First-principles data

Within MACE-MPA-0 (machine-learned potential), trigonal Ba3O2Se (No. 164) is found to have a formation energy from the elements of -2.32 eV per atom.
RbNaZnS2 (C2/c) was studied in r2SCAN+D3(BJ), where its me* equals 0.28 m0.
Within WC, trigonal Al4AsP3 (No. 156) (remark: doubtful: it includes the strain energy of another functional's geometry) is found to have a formation energy from the elements of -0.56 eV per atom.
tetragonal WMoSi2 (No. 99) was studied in PBEsol, where its resistivity ρ at 300 K equals 19.2 uOhm cm.
tetragonal PtPdGe4 (No. 123) was studied in PBEsol, where its density equals 9.122 g/cm^3, its mean distance to the closest neighbouring atom equals 2.595 angstrom, its lattice parameter along the a axis equals 4.225 angstrom, its unit-cell parameter c equals 6.038 angstrom and its mean distance between the germanium site and the 4 closest atoms equals 2.596 angstrom.
Within GW (G₀W₀@HSE06), rhombohedral Ca2HgZnSe4 (No. 160) is found to have a calculated band gap Eg of 1.77 eV.
Within r2SCAN+D3(BJ), hexagonal MgAg6Al (No. 187) is found to have a density of states N(E) averaged over approximately EF ± 0.2 eV of 0.321 states/eV per atom.
Within r2SCAN, Rb2CaZnF6 (Fm-3m) is found to have a lattice parameter along the a axis of 8.539 angstrom, a density of 4.164 g/cm^3 and a mean distance to the closest neighbouring atom of 2.255 angstrom.
Within r2SCAN, Ga5In3As8 (P3m1) (remark: without LO-TO splitting) is found to have a maximum zone-center phonon frequency (no LO-TO splitting) of 275 cm-1.
Au3VSe4 (P-43m) (+1.5% biaxial strain in the (110) plane) was studied in PET-MAD-S 1.6 (machine-learned potential), where its mean atomic volume equals 26.9 A^3/atom.
rhombohedral Zn4HgS5 (No. 160) was studied in PBEsol, where its elastic-constant Debye temperature TD equals 292.5 K.
monoclinic Ca2AuZn3 (No. 8) was studied in HSE06, where its calculated band gap Eg equals 0.00 eV.
AgAlO2 (P63/mmc) (+3.38% shear strain between [11-20] and [0001]) was studied in r2SCAN, where its mean distance to the closest neighbouring atom equals 1.965 angstrom, its shortest Al–neighbor distance in the first coordination shell equals 1.916 angstrom and its longest Al bond length in the first coordination shell equals 1.918 angstrom.
Within PBEsol, tetragonal RbAgSi2 (No. 123) is found to have a harmonic mean of the directional hole effective masses of 0.566 m0, an elastic modulus C11 of 12.38 GPa, an elastic modulus C12 of 6.19 GPa, an elastic modulus C13 of -0.46 GPa and an elastic modulus C33 of 148.8 GPa.
GaAl2N3 (I4/mmm) (at 20 GPa) was studied in r2SCANh, where its calculated band gap Eg equals 4.65 eV. As measured, GaAl2N3 (alloy, P63mc) has a band gap of 4.87 eV (film, optical transmittance and reflectance).
rhombohedral CdZn3Se3Te (No. 160) was studied in PBEsol, where its mean atomic volume equals 25.1 A^3/atom.